Q: What does r2SCAN meta-GGA give for KMn(CO3)F [P-6c2]?
A: The volume per atom is 13.6 Å3/atom.

Q: What does r²SCAN+U give for Mn2FeCl6 [P21212]?
A: The volume per atom is 22.2 Å3/atom.

Q: What does r²SCAN+rVV10 give for La2C [P-3m1]?
A: The volume per atom is 27.3 Å3/atom.

Q: What does r²SCAN+U+rVV10 give for PdCrF6 [P-1]?
A: The volume per atom is 11.6 Å3/atom.

Task: estimate the r²SCAN+U result for MnPbF6 [Fm-3m].
Answer: volume per atom 17.8 Å3/atom

Q: What does r2SCAN meta-GGA give for Rh3Fe [I4/mmm]?
A: The volume per atom is 13.5 Å3/atom.

Task: estimate the r2SCAN meta-GGA result for TaLiOS [R-3m].
Answer: volume per atom 12.3 Å3/atom

When LaOF (P4/nmm) is measured, the volume is 16.32 Å³/atom (diffraction).
Task: estimate the r²SCAN0 result for tetragonal LaOF [P4/nmm].
Answer: volume per atom 16.0 Å3/atom

Q: What does DFT (PBE) give for TmNi4B4 [P42/nmc]?
A: The volume per atom is 9.8 Å3/atom.

Q: What does r2SCAN meta-GGA give for Co2Ta3Si2P [Cmcm]?
A: The volume per atom is 13.4 Å3/atom.

Q: What does r2SCAN meta-GGA give for Sr2CaAs4 [Fdd2]?
A: The volume per atom is 27.5 Å3/atom.

Task: estimate the r²SCAN+rVV10 result for RuBa3Na [P63/mmc].
Answer: volume per atom 42.9 Å3/atom

Experimentally, Ag2HgS2 (P21/c) has a volume of 20.34 Å³/atom (diffraction).
Q: What does r2SCAN meta-GGA give for imiterite (Ag2HgS2) [P21/c]?
A: The volume per atom is 20.8 Å3/atom.

Task: estimate the r2SCAN meta-GGA result for Fe(OH)3 [P63].
Answer: volume per atom 7.5 Å3/atom

Task: estimate the r2SCAN meta-GGA result for Ga2Zn2CaSr [P-3m1] (spin-paired calculation).
Answer: volume per atom 22.6 Å3/atom

Task: estimate the HSE06 hybrid DFT result for PbB26O40 [C2].
Answer: volume per atom 10.1 Å3/atom

Task: estimate the r2SCAN meta-GGA result for SrP2N4 [Ama2].
Answer: volume per atom 12.2 Å3/atom

Task: estimate the r2SCAN meta-GGA result for Gd2O [Pn-3m].
Answer: volume per atom 24.8 Å3/atom

As measured, Al2SiO5 (P-1) has a volume of 9.14 Å³/atom (diffraction).
Task: estimate the DFT (PBE) result for Al2SiO5 [C2/c].
Answer: volume per atom 8.7 Å3/atom

Q: What does DFT (PBE) give for Fe3Co4B [Cmcm]?
A: The volume per atom is 10.5 Å3/atom.

Task: estimate the r2SCAN meta-GGA result for Mg5BaP4 [P-3m1].
Answer: volume per atom 22.2 Å3/atom

Q: What does r2SCAN meta-GGA give for Al2Cu3Pd3 [Pn-3m]?
A: The volume per atom is 13.3 Å3/atom.

Q: What does r2SCAN meta-GGA give for PdCuBa2O4 [Pmma]?
A: The volume per atom is 17.0 Å3/atom.

Q: What does DFT (PBE) give for OsTa3LiB5 [P-1]?
A: The volume per atom is 10.7 Å3/atom.

Q: What does r2SCAN meta-GGA give for NiScAs [P63/mmc] (spin-paired calculation)?
A: The volume per atom is 15.8 Å3/atom.

Q: What does DFT (PBE) give for rhombohedral ZnPrPO?
A: The volume per atom is 18.4 Å3/atom.

Experiment gives TaSe2 (P63/mmc) a volume of 21.75 Å³/atom (diffraction).
Q: What does DFT (PBE) give for 4Hb-TaSe2 [P63/mmc]?
A: The volume per atom is 23.9 Å3/atom.

Task: estimate the HSE06 hybrid DFT result for HfPb2F8 [Pnma].
Answer: volume per atom 14.7 Å3/atom

As measured, WN2 (R-3m) has a volume of 13.18 Å³/atom (diffraction).
Q: What does r2SCAN meta-GGA give for WN2 [P-6m2]?
A: The volume per atom is 9.5 Å3/atom.

Q: What does r2SCAN meta-GGA give for CuBa2LiN2 [P42/mnm]?
A: The volume per atom is 20.0 Å3/atom.

Task: estimate the r²SCAN+rVV10 result for Sn2Bi2Se2S3 [P-3m1].
Answer: volume per atom 26.4 Å3/atom

Task: estimate the r2SCAN meta-GGA result for Th2RhSi3 [Fmmm].
Answer: volume per atom 20.6 Å3/atom